{"compound": "cubic RuRhAgAl", "space_group": "F-43m", "method": "PET-OMat-S (machine-learned potential)", "shear modulus (Hill average) [GPa]": 49.66, "Young's modulus (Hill average) [GPa]": 136.1, "elastic constant C11 [GPa]": 202.8, "elastic constant C12 [GPa]": 161.4, "elastic constant C44 [GPa]": 87.97, "Poisson's ratio (Hill average)": 0.370}
{"compound": "ScAl5N6", "space_group": "Cm", "system": "C substituting for N (site 5 of 6), 1 in 18", "method": "RPBE", "net spin moment of the cell [μB]": 1, "largest spin moment on one atom [μB]": 0.399}
{"compound": "rhombohedral Ti2CN", "space_group": "R-3m", "system": "(10-10) surface, 5.2 Å thick layer", "method": "DFT (PBEsol)", "work function [eV]": 3.98}
{"compound": "monoclinic SiC", "space_group": "C2/m", "system": "(100) surface, 14.9 Å thick layer", "method": "r2SCAN meta-GGA", "mean distance to the nearest neighbour [Å]": 1.732, "distance between the film's outermost nuclei [Å]": 13.35, "shortest distance between two atoms [Å]": 1.546}
{"compound": "hexagonal La4MgOS6", "space_group": "P6_3mc", "system": "V_S⁰ defect (5-fold site), 24 atoms per supercell, pure elements as reference", "method": "DFT (PBE)", "formation energy [eV]": 3.87}
{"compound": "orthorhombic CoCuO4", "space_group": "Cmmm", "system": "Au_Cu defect, 1/4 substitution", "method": "DFT (PBEsol)", "remark": "doubtful", "substitution energy [eV]": 0.79}
{"compound": "low cristobalite (SiO2)", "system": "(001) surface, 12.4 Å thick layer", "observed": "bulk SiO2 (P42/mnm): optical gap 8.75 eV (single crystal, 290 K, optical absorption threshold)", "method": "HSE06 hybrid DFT", "computed smallest direct gap [eV]": 5.431}
{"compound": "gamma-InSe", "space_group": "R3m", "system": "neutral Se vacancy (site 1 of 2), 28-atom cell", "method": "r2SCAN+D3(BJ)", "mean outward shift of the defect site's first shell of neighbours [Å]": -0.318, "largest shift of a host atom [Å]": 0.363}
{"compound": "diamond cubic Si", "method": "GFN1-xTB (tight binding)", "highest zone-centre vibration of the computed cell [cm⁻¹]": 439.8}
{"compound": "rhombohedral ScF3", "space_group": "R-3c", "observed": "ScF3 (Pm-3m): formation enthalpy -1629.2 kJ/mol, or -4.2214 eV/atom (298 K)", "method": "PET-MAD-S 1.6 (machine-learned potential)", "formation energy [eV per atom]": -4.28}
{"compound": "α-SnO", "observed": "formation enthalpy -286 kJ/mol (tetragonal)", "method": "MACE-MPA-0 (machine-learned potential)", "remark": "doubtful: it includes the strain energy of another functional's geometry", "formation energy [eV per atom]": -1.39}
{"compound": "orthorhombic Hf2ZrNbN4", "space_group": "Cmmm", "system": "F_N defect (next to 4 Hf, 1 Nb and 1 Zr), 1/16 substitution", "method": "DFT (PBEsol)", "substitution energy [eV]": 0.93}
{"compound": "vacancy-ordered double perovskite Cs2PbCl6", "system": "(110) surface, 3.8 Å thick layer", "method": "MACE-MPA-0 (machine-learned potential)", "surface energy [J/m²]": 0.09}
{"compound": "orthorhombic TiIrO4", "space_group": "Cmmm", "system": "Ti_Ir⁰ defect, 24 atoms per supercell, pure elements as reference", "method": "DFT (PBEsol)", "formation energy [eV]": -6.75}
{"compound": "monoclinic KNaH2SeS", "space_group": "Pm", "method": "PET-OMat-S+D3(BJ) (machine-learned potential)", "volume [Å³ per atom]": 21.2}
{"compound": "In2SeS", "space_group": "R3m", "method": "PBE+D3(BJ)", "formation energy [eV per atom]": -0.54}
{"compound": "tetragonal La3YAl8", "space_group": "P-4m2", "method": "PET-OMAD-S (machine-learned potential)", "volume [Å³ per atom]": 21.1}
{"compound": "monoclinic SnSi5", "space_group": "Cm", "method": "DFT (PBEsol)", "lattice constant a [Å]": 6.879, "lattice constant b [Å]": 11.89, "lattice constant c [Å]": 3.960}
{"compound": "orthorhombic TiSi", "space_group": "Cmmm", "system": "(100) surface, 10.8 Å thick layer", "method": "r2SCAN meta-GGA", "remark": "doubtful: it includes the strain energy of another functional's geometry", "surface energy [J/m²]": 1.53}
{"compound": "zinc blende SnC", "method": "PET-OMAD-S (machine-learned potential)", "highest zone-centre vibration of the computed cell [cm⁻¹]": 625.8}
{"compound": "tetragonal ordered PbHf0.5Ti0.5O3", "space_group": "P4mm", "system": "O_i⁰ defect, 30 atoms per supercell", "method": "DFT (PBEsol)", "computed widest gap near the Fermi level [eV]": 2.607, "computed gap between filled and empty levels [eV]": 2.607}
{"compound": "laurite (RuS2)", "system": "(001) surface, 8.4 Å thick layer", "method": "r2SCAN meta-GGA", "ionization energy [eV]": 5.13}
{"compound": "alpha-quartz GeO2", "space_group": "P3_221", "observed": "volume 13.54 Å³/atom (298 K, diffraction)", "method": "DFT (PBE)", "volume [Å³ per atom]": 14.2}
{"compound": "rhombohedral InGaZnO4", "space_group": "R3m", "system": "(11-20) surface, 8.2 Å thick layer", "method": "r2SCAN meta-GGA", "surface energy [J/m²]": 1.25}